Computed values

Calculations on Mo2W5 in R-3m, rhombohedral (in the Ta2W5 lattice) with hybrid DFT (HSE06) (remark: without LO-TO splitting) yield a highest zone-center phonon frequency of 233 cm-1. Calculations on NiCo2Ga3 in P4/mmm, tetragonal with PET-OMat-S (machine-learned potential) yield a shear modulus (Hill average) of 55.30 GPa, a Young's modulus (Hill average) of 149.1 GPa, an elastic constant C11 of 224.7 GPa, an elastic constant C12 of 115.9 GPa, an elastic constant C13 of 152.9 GPa and an elastic constant C33 of 179.6 GPa. With MS1, we obtain for SrH4O2BrCl in Cm, monoclinic a calculated band gap of 5.6 eV. Calculations on Ru3CoNi2 in Pmmm, orthorhombic with DFT-PBEsol yield a bulk modulus of 288 GPa. With MACE-MPA-0 (machine-learned potential), we obtain for ordered Mg0.5Cd0.5O in R-3m, rhombohedral a volume of 12 Å³/atom. Calculations on AuAgCl6 in P312, trigonal with hybrid DFT (HSE06) (remark: doubtful: it includes the strain energy of another functional's geometry) yield a formation energy of -0.1 eV/atom. Calculations on Pb2Hg2ZnS5 in I-4m2 with WC yield a formation energy of -0.3 eV/atom. With DFT (r2SCAN), we obtain for ordered In0.6Al0.4As in R3m, rhombohedral a volume of 26 Å³/atom. Calculations on Cs2PdH4 in P42/mnm (+3.6% uniaxial strain along [001], other dimensions held) with optPBE-vdW yield an energy relative to the unstrained cell of 1.305 meV/atom and a uniaxial stress, positive in tension of 0.595 GPa. Calculations on delafossite AgAlO2 in R-3m, rhombohedral (at 3 gigapascals) with PET-OMAD-S (machine-learned potential) yield a shear modulus (Hill average) of 63.07 GPa, a Young's modulus (Hill average) of 169.3 GPa, an elastic constant C11 of 316.1 GPa, an elastic constant C12 of 91.10 GPa, an elastic constant C13 of 78.03 GPa and an elastic constant C33 of 516.1 GPa. Calculations on rock-salt CsBr in Fm-3m, cubic with PET-OMAD-S (machine-learned potential) yield a volume of 46 Å³/atom. Calculations on Ba3Ca2As4 in C2/m with DFT (r2SCAN) (remark: without LO-TO splitting) yield a highest zone-center phonon frequency of 248 cm-1. Calculations on CrCu3Te2Se2 in Cmm2, orthorhombic with hybrid DFT (HSE06) yield a formation energy of -0.2 eV/atom. Calculations on Cs2RbKF4 in P2/m with HSE12s yield a calculated smallest direct gap of 7.942 eV, a shear modulus (Hill average) of 12.98 GPa, a Young's modulus (Hill average) of 33.47 GPa, a Poisson's ratio (Hill average) of 0.289, a longitudinal speed of sound in a polycrystal of 3.293 km/s and a transverse speed of sound in a polycrystal of 1.793 km/s. Calculations on ilmenite-type LiNbO3 in R-3 (+1% biaxial strain in the (11-20) plane) with CHGNet 0.3.0 (machine-learned potential) yield an energy relative to the unstrained cell of 0.609 meV/atom and a mean in-plane stress, positive in tension of 0.874 GPa. With hybrid DFT (HSE06), we obtain for MgHfIrTl in F-43m, cubic a lowest optical phonon at the zone centre (negative if imaginary) of 120.5 cm⁻¹. Calculations on B2 NiMn (uniaxial [110] strain of -1.6%) with r2SCAN-L yield a volume of 12 Å³/atom. As measured, unstrained NiMn (Pm-3m) has a volume of 13.23 Å³/atom (diffraction). With PET-OMAD-S+D3(BJ) (machine-learned potential), we obtain for In2AlP2As in I-4m2, tetragonal (biaxially strained by -1.6% in the (001) plane) an energy relative to the unstrained cell of 3.467 meV/atom and a mean in-plane stress, positive in tension of -1.486 GPa. Calculations on In5AlP4Sb2 in P3m1, trigonal with DFT-PBEsol yield a shear modulus (Hill average) of 26.10 GPa, a Young's modulus (Hill average) of 68.04 GPa, an elastic constant C11 of 95.62 GPa, an elastic constant C12 of 40.36 GPa, an elastic constant C13 of 34.31 GPa and an elastic constant C33 of 110.2 GPa. Calculations on TiMn2Ga in Fm-3m (-1.2% biaxial strain in the (001) plane) with DFT (LDA) (remark: doubtful) yield a net magnetic moment of 0.7 μB/atom. Calculations on Sr2MnO2Cl2 in I4/mmm, tetragonal with DFT (r2SCAN) yield a net magnetic moment of 0.7 μB/atom. With HSEsol, we obtain for Ti4NbCo in P4/mmm, tetragonal (shear strain of +6.75% between the [001] and [100] directions) a density of states within about 0.2 eV of the Fermi level of 0.753 states/eV per atom, a spin polarisation near the Fermi level of 3.85 %, a largest spin moment on one atom of 1.525 μB, an energy relative to the unstrained cell of 14.96 meV/atom and a shear stress of 4.204 GPa. With MACE-MPA-0 (machine-learned potential), we obtain for Lu5ScTaO12 in P1, triclinic a volume of 13 Å³/atom. Calculations on NH4At in Imm2, orthorhombic with DFT-PBEsol yield a lowest optical phonon at the zone centre (negative if imaginary) of -83.94 cm⁻¹, a mean electronic relative permittivity of 3.292 and a long-wavelength refractive index (mean over directions) of 1.814. Calculations on Sc2InAlN4 in R3m, rhombohedral with PET-OMAD-S (machine-learned potential) yield a formation energy of -1.3 eV/atom. Calculations on NaAuTe in F-43m, cubic with DFT-PBEsol yield a bulk modulus of 46 GPa. Calculations on Li5PS in P4/mmm (+1.6% uniaxial strain along [001]) with r2SCAN+D3(BJ)-ATM yield a volume of 14 Å³/atom. Calculations on BaSrMgP2 in Cm, monoclinic with hybrid DFT (HSE06) (remark: doubtful: it includes the strain energy of another functional's geometry) yield an energy of mixing from Ba2MgP2 and Sr2MgP2 in the Cmc21 structure of 8.714 meV/atom. With hybrid DFT (HSE06), we obtain for ordered Ga0.2Al0.8N in Imm2, orthorhombic (uniaxial [100] strain of -0.5%) a calculated band gap of 4.4 eV. With rVV10, we obtain for Sr2SCl2 in R-3m, rhombohedral (remark: without LO-TO splitting) a highest zone-center phonon frequency of 233 cm-1. With DFT (r2SCAN), we obtain for body-centered tetragonal In a lattice constant a of 3.210 Å, a lattice constant c of 5.100 Å, a density of 7.257 g/cm³, a mean distance to the nearest neighbour of 3.210 Å, a shortest distance from In to its first shell of neighbours of 3.210 Å and a longest distance from In to its first shell of neighbours of 3.414 Å. As measured, it has a = 3.252, c = 4.946 Å (tetragonal, 299 K) and a density of 7.289 g/cm³ (293 K). Calculations on SnNb2GaSb2 in P-4m2, tetragonal with DFT-PBEsol yield an elastic constant C33 of 264.9 GPa, an elastic constant C44 of 87.00 GPa, a Poisson's ratio (Hill average) of 0.222, a longitudinal speed of sound in a polycrystal of 5.326 km/s, a transverse speed of sound in a polycrystal of 3.183 km/s and an elastic Debye temperature of 386.9 K.